Simulation summary

| compound | space group | case | functional | remark | result | lab value |
|---|---|---|---|---|---|---|
| ZrMoCS | P3m1 | P3m1 order with 50% unlike pairs | PBEsol | - | density of states N(E) averaged over approximately E_F ± 0.4 eV 0.517 states/eV per atom; energy relative to the P-6m2 ordering with 100% unlike pairs 20.29 meV atom⁻¹ | - |
| Ir2Co | P-3m1, no. 164 | - | LDA | - | density of states N(E) averaged over approximately E_F ± 0.2 eV 1.137 states/eV per atom; mean magnitude of the group velocity on the Fermi surface 4.524 10⁵ m/s; electron spin polarization in an energy window around E_F -11.93 %; largest on-site spin moment 1.277 Bohr magnetons | - |
| In2Ge2O7 | Fd-3m | - | PET-OMat-S (machine-learned potential) | - | average volume per atom 11 A^3/atom | In2Ge2O7 (C2/m): volume 12.73 Å³/atom (300 K, diffraction) |
| ZrTaSe4 | P2/m, no. 10 | - | PBE | - | density of states N(E) averaged over approximately E_F ± 0.2 eV 0.380 states/eV per atom | - |
| In2Ag2SSe3 | C2, no. 5 | uniaxially strained by -0.75% along [100] | PET-MAD-S 1.6 (machine-learned potential) | - | average volume per atom 27 A^3/atom | - |
| Sn2GeSe6 | P-31m, no. 162 | - | r2SCAN+D3(BJ) | - | average volume per atom 25 A^3/atom | - |
| NbTiSi4 | F222, no. 22 | under biaxial strain of +0.5% in the (100) plane | PBEsol | - | length of lattice vector a 4.769 angstrom; lattice parameter b 8.285 angstrom; cell parameter along the c axis 8.627 angstrom; crystallographic density D_x 4.932 g/cm^3; mean NN distance 2.544 angstrom; shortest bond length from Nb to its first coordination sphere 2.585 angstrom | - |
| PdPtSi | F-43m, no. 216 | under biaxial strain of +3% in the (001) plane | PBEsol | - | crystallographic density D_x 11.70 g/cm^3; mean NN distance 2.478 angstrom; shortest bond length from Pd to its first coordination sphere 2.478 angstrom; d_max from Pd to its first coordination shell 2.478 angstrom; out-of-plane strain ε_⊥ for the (001) orientation -2.926 % | - |
| ordered SnS1.25Se0.75 | P3m1, no. 156 | - | GLLB-SC | - | calculated direct band gap 1.280 eV | SnS1.25Se0.75 (alloy, P-3m1): optical gap 1.71 eV (300 K, piezoreflectance) |
| PtPdGeSi | Pm, no. 6 | - | RPBE | - | density of states N(E) averaged over approximately E_F ± 0.2 eV 0.277 states/eV per atom | - |
| FeTl2CsF5 | P4/mbm, no. 127 | - | r2SCAN | - | largest on-site spin moment 3.690 Bohr magnetons | - |
| AlB2-type chromium diboride | P6/mmm, no. 191 | under an applied pressure of 8 GPa | PBE | - | magnetic moment 0.3 μ_B/atom | - |
| ZrZn3Cs2F12 | R-3m, no. 166 | +3.6% (0001) biaxial strain, out-of-plane dimension fixed | r2SCAN | doubtful | mean in-plane normal stress in the tension-positive convention 3.927 GPa | - |
| L12 Co3Ti | - | - | r2SCAN | doubtful | average volume per atom 12 A^3/atom | volume 11.38 Å³/atom (diffraction) |
| In6P3As2Sb | P-4m2, no. 115 | shear strain of +1.5% between the [100] and [001] directions | SevenNet-l3i5 (machine-learned potential) | - | E_strained − E_unstrained 0.590 meV atom⁻¹; shear component of the stress tensor 0.433 GPa | - |
| SnNiTe2 | R-3m | - | PET-OMat-S (machine-learned potential) | - | bulk modulus K 59 GPa | - |